First-principles data

HSE06 run on IrBiO₄ (iridium bismuth oxide), (001) film, roughly 7 angstroms thick, using the ordered phase's crystallographic axes, outermost bismuth atoms replaced by arsenic finished: electron affinity = 6.11 eV
HSE06 run on RbHgSbSe₃ in P2₁/c, (001) surface plane, 8.4 Å slab finished: electron affinity = 2.59 eV
N12-SX run on Cs₂PbF₂Cl₂ in I4/mmm, (100) surface plane, 7.3 Å slab finished: electron affinity = 1.17 eV
PBEsol run on Zn4SSe3 in Cm, (010) surface, 9.8 Å film finished: electron affinity = 3.81 eV
LDA run on YNiO3 in Pnma, (100) surface, 5.5 Å film finished: electron affinity = 5.81 eV
mBEEF run on TiSnPt₂Se₈ (titanium tin platinum selenide) in Cm, sheet, number of layers: 3 (remark: doubtful: the reference from which the result counts may be unsound) finished: electron affinity = 5.02 eV
HSE06 run on Ag₃BrI₂ in Imm2, (010) surface plane, 6.7 Å slab (remark: doubtful) finished: electron affinity = 3.33 eV
r²SCAN+D3(BJ) run on SiSe in Cmc2₁, sheet, number of layers: 2 finished: electron affinity = 4.14 eV
PBEsol run on ordered Ga₀.₂Al₀.₈P₀.₄As₀.₆ in I4̄m2, (100) surface plane, 4.0 Å slab finished: electron affinity = 3.74 eV
PBEsol run on AuBiTe in P213, (001) surface, 3.4 Å film finished: electron affinity = 4.30 eV
PBEsol run on AgInSeTe in R3m, (11-20) surface, 4.4 Å film finished: electron affinity = 3.96 eV
LDA run on NaO₂Cl in C2/c, (100) surface plane, 5.8 Å slab finished: electron affinity = 2.30 eV
HSE06 run on Ba5Sb4 in Cmce, (001) surface, 9.0 Å film finished: electron affinity = 1.44 eV
r2SCAN run on YTaN₂O in Pmc2₁, (010) surface plane, 6.1 Å slab finished: electron affinity = 3.46 eV
PBEsol run on MgLaNO in Pca21, (100) surface, 5.7 Å film finished: electron affinity = 1.74 eV
HSE06 run on AgAuCl₄ (silver gold chloride), sheet finished: electron affinity = 5.42 eV
rVV10 run on V2MnBr6 in C2/m, sheet, 2 layers (remark: not the ground state) finished: electron affinity = 4.47 eV
HSE06 run on KNa₂P (potassium sodium phosphide) in Pmmn, (010) surface plane, 9.6 Å slab finished: electron affinity = 1.94 eV
mTASK run on ordered PtS₀.₅SeTe₀.₅ in P2₁, sheet, number of layers: 4 (remark: doubtful) finished: electron affinity = 5.14 eV
PBEsol run on MgCdSe2 in Cm, (010) surface, 10.6 Å film finished: electron affinity = 4.07 eV
r²SCAN+D3(BJ)-ATM run on ordered Sc₀.₅In₀.₂₅Al₀.₂₅N in P4/mmm, (110) surface plane, 4.4 Å slab finished: electron affinity = 3.11 eV
HSE06+D3 run on ordered HfS₁.₅Se₀.₅ in P2₁/m, sheet, 1L finished: electron affinity = 4.94 eV
HISS+SOC run on MgSbSe₂Br in C2/m, (010) surface plane, 7.9 Å slab finished: electron affinity = 3.84 eV
HISS+SOC run on Cs2TiClBr5 in I4mm, (100) surface, 11.2 Å film finished: electron affinity = 4.34 eV
r2SCAN run on monoclinic CsSnCl₃ in P2₁/c, (001) surface plane, 7.7 Å slab finished: electron affinity = 2.67 eV [measured: CsSnCl3 (Pm-3m): electron affinity = 3.47 eV (film, IPES aligned with DFT DOS)]
r2SCAN run on AlSiP₃ in Pnma, (100) surface plane, 11.7 Å slab (remark: doubtful: the cells may differ in a second way, such as a distortion that only some of them made, so their differences needn't come from the stated change) finished: electron affinity = 5.03 eV
SCAN+rVV10 run on Sr2CdO3 in P-3m1, (10-10) surface, 6.1 Å film (remark: doubtful: the cells may differ in a second way, such as a distortion that only some of them made, so their differences needn't come from the stated change) finished: electron affinity = 2.71 eV
AM05 run on CsIF₆ in R3̄, (112̄0) surface plane, 4.1 Å slab finished: electron affinity = 3.52 eV
r2SCAN run on RbGeF₂Cl in P2₁/m, (010) surface plane, 9.0 Å slab finished: electron affinity = 2.01 eV
r2SCAN run on K₂PbSnAs₂ (potassium lead tin arsenide) in P3m1, (112̄0) surface plane, 4.2 Å slab finished: electron affinity = 2.47 eV
revTPSS run on TiS₃ (titanium sulfide) in Cmcm, sheet, number of layers: 2 finished: electron affinity = 5.08 eV
HSE03 run on PdSe₆I₂ in P1̄, sheet, number of layers: 3 finished: electron affinity = 4.49 eV